{"compound": "BaGe2Mg2Zn2", "space_group": "R-3m", "method": "r2SCAN+SOC", "density of states within about 0.4 eV of the Fermi energy [states/eV per atom]": 0.203}
{"compound": "Ni2SiO4", "space_group": "Fd-3m", "expt.": "Ni2SiO4 (Pnma): ordered moment 2.08 μB (for Ni, 2 K, neutron powder diffraction)", "method": "mBEEF", "highest spin moment of any atom [μB]": 1.671}
{"compound": "(1 0 0)-oriented AgCo2Cu surface", "space_group": "I4/mmm", "system": "3.6 Å thick film", "method": "MACE-MPA-0 (machine-learned potential)", "surface energy σ [J m⁻²]": 1.23}
{"compound": "orthorhombic calcium metagermanate perovskite", "system": "Zn-for-Ca substitution, dopant: Zn, 25%", "method": "HSE06 hybrid DFT", "unit cell dimension a [Å]": 5.218, "lattice parameter b [Å]": 7.456, "cell parameter along the c axis [Å]": 5.185, "⟨d⟩ from the doped site to its 8 NNs [Å]": 2.397, "volume change per atom [%]": -2.355}
{"compound": "(11-20)-oriented zinc selenide surface", "space_group": "R3m", "system": "8.0 Å thick film", "expt.": "ZnSe (F-43m): surface energy 0.6 J/m² ((110) face, fracture energy, fracture experiments)", "method": "MACE-MPA-0+D3(BJ) (machine-learned potential)", "surface energy σ [J m⁻²]": 0.53}
{"compound": "FeNi2Pt3", "space_group": "P-1", "method": "r2SCAN meta-GGA", "density of states within about 0.4 eV of the Fermi energy [states/eV per atom]": 0.765, "DOS spin polarization near EF [%]": -56.09, "highest spin moment of any atom [μB]": 3.388}
{"compound": "CaIr2NbTi", "space_group": "I-4m2", "system": "Sc-for-Ca substitution, 1/5 substitution", "method": "DFT (PBEsol)", "substitution energy E_sub [eV]": 0.03}
{"compound": "MoO6Zr2", "space_group": "C2/m", "method": "r2SCAN meta-GGA", "mean separation ⟨d⟩ between zirconium and its 7 closest neighbors [Å]": 2.166}